{"formula": "cubic MnPtSb", "sg": "#216", "case": "Pb-for-Sb substitution, substituted fraction x = 1/8", "xc": "PBE", "substitution energy [eV]": 0.89}
{"formula": "cubic K3SbS4", "sg": "#217", "xc": "r²SCAN", "static dielectric constant": 7.9}
{"formula": "orthorhombic KNbO3", "xc": "HSE06@PBE", "calculated widest gap near the Fermi level [eV]": 3.945, "calculated gap between filled and empty levels [eV]": 3.945}
{"formula": "ZrWSi4", "sg": "F222", "xc": "PBEsol", "volume [Å³ per atom]": 14.7}
{"formula": "rhombohedral BiSb3Se6", "sg": "#160", "case": "Br-for-Se substitution (site 2 of 6), Br doping level: 16.7%", "xc": "PBE+D3(BJ)", "lattice constant a [Å]": 4.154, "lattice constant c [Å]": 55.96, "mean distance from the doped site to its 3 nearest neighbours [Å]": 2.975, "change in volume per atom [%]": 4.571}
{"formula": "NiSi2", "sg": "Fm-3m", "case": "(111) surface, 18.7 Å film", "xc": "PET-OMat-S (machine-learned potential)", "surface energy [J/m²]": 1.10}
{"formula": "monoclinic HfSnO4(001) slab", "sg": "#14", "case": "10.8 Å thick", "xc": "PBE0@PBE", "electron affinity [eV]": 3.72}
{"formula": "cubic MnFe3", "sg": "#221", "xc": "r²SCAN", "remark": "doubtful", "volume [Å³ per atom]": 10.0}
{"formula": "hexagonal AgIn", "sg": "#187", "xc": "PET-OMat-S (machine-learned potential)", "volume [Å³ per atom]": 21.5}
{"formula": "triclinic Cd6Se5Te", "sg": "#1", "case": "neutral vacancy on the Se sublattice (site 3 of 5), 24-atom simulation cell, with respect to the elemental phases", "xc": "PBEsol", "formation energy [eV]": 2.57}
{"formula": "orthorhombic GeC", "sg": "#44", "xc": "PET-MAD-S 1.6 (machine-learned potential)", "remark": "doubtful: it includes the strain energy of another functional's geometry", "formation energy [eV per atom]": 0.80}
{"formula": "CoAs", "sg": "Pnma", "case": "(010) surface, 5.2 Å film", "xc": "SevenNet-l3i5 (machine-learned potential)", "surface energy [J/m²]": 1.12}
{"formula": "trigonal SbBN2", "sg": "#164", "case": "O-for-N substitution (next to 3 Sb), substituted fraction x = 1/16", "xc": "LDA", "remark": "doubtful: it includes the strain energy of another functional's geometry", "substitution energy [eV]": -2.81}
{"formula": "rhombohedral Fe2O3(0001) slab", "sg": "#167", "case": "4.4 Å thick", "xc": "HSEsol", "net magnetic moment [μB per atom]": 1.20}
{"formula": "monoclinic Mg2CdZnTe4", "sg": "#6", "case": "neutral Te antisite on the Mg site (site 1 of 2), 32-atom host supercell", "xc": "HSE06@PBE", "calculated widest gap near the Fermi level [eV]": 1.334, "calculated gap between filled and empty levels [eV]": 1.334}
{"formula": "monoclinic LaTaO4", "sg": "#13", "lab value": "LaTaO4 (Cmc21): volume = 13.61 Å³/atom (diffraction)", "xc": "MACE-MPA-0 (machine-learned potential)", "volume [Å³ per atom]": 14.1}
{"formula": "LiAl3", "case": "(100) film, about 10 Å thick", "xc": "PW91", "density of states within about 0.2 eV of the Fermi level [states/eV per atom]": 0.395}
{"formula": "Sc4Se3Te3", "case": "neutral Te antisite on the Se site (6-fold site) in a sheet, 20-atom host supercell", "xc": "PBE", "ionization potential [eV]": 5.43}
{"formula": "Na3As-type Rb3As(0001) slab", "case": "10.9 Å thick", "xc": "PBE", "calculated band gap [eV]": 0.00}
{"formula": "rutile GeO2(001) slab", "case": "7.3 Å thick", "xc": "r²SCAN", "surface energy [J/m²]": 2.43}
{"formula": "rhombohedral Pb4SnSe5(11-20) slab", "sg": "#166", "case": "4.3 Å thick", "xc": "PET-OMAD-S (machine-learned potential)", "surface energy [J/m²]": 0.26}
{"formula": "HfTiO4", "sg": "P21212", "case": "(010) surface, 7.6 Å film", "xc": "PBEsol", "surface energy [J/m²]": 1.41}
{"formula": "HfTe2", "case": "free-standing 2D crystal", "xc": "PBE", "remark": "doubtful", "work function [eV]": 4.70}
{"formula": "Ti4CN3", "sg": "Pmmm", "case": "neutral N-on-C antisite, 32-atom cell, from the pure elements", "xc": "PET-OMAD-S (machine-learned potential)", "formation energy [eV]": -1.86}
{"formula": "Ga5AlN3P3", "sg": "P3m1", "case": "neutral Ga vacancy (site 5 of 5), 48-atom cell", "xc": "PBEsol", "remark": "doubtful: the result may have an error that comes from the set-up or the analysis", "mean outward shift of the defect site's first shell of neighbours [Å]": 0.277}
{"formula": "trigonal IrNiCu", "sg": "#156", "xc": "PBE", "net magnetic moment [μB per atom]": 0.23}
{"formula": "hexagonal KCaCO3F", "sg": "#187", "xc": "vdW-DF-cx", "calculated smallest direct gap [eV]": 4.643}
{"formula": "monoclinic Bi5SbSeTe8", "sg": "#8", "xc": "PBE+D3(BJ)", "mean spacing of the layers [Å]": 10.00}
{"formula": "orthorhombic Ta2W3Mo", "sg": "#35", "xc": "optB88-vdW", "density of states within about 0.2 eV of the Fermi level [states/eV per atom]": 0.508}
{"formula": "orthorhombic BaSrCuO3(010) slab", "sg": "#44", "case": "4.0 Å thick", "xc": "SevenNet-l3i5 (machine-learned potential)", "surface energy [J/m²]": 0.60}
{"formula": "trigonal CeAgZnAs2", "sg": "#156", "xc": "r²SCAN", "net magnetic moment [μB per atom]": 0.20}
{"formula": "Hf4Te7Se", "case": "free-standing 2D crystal", "xc": "PBE", "calculated band gap [eV]": 0.00}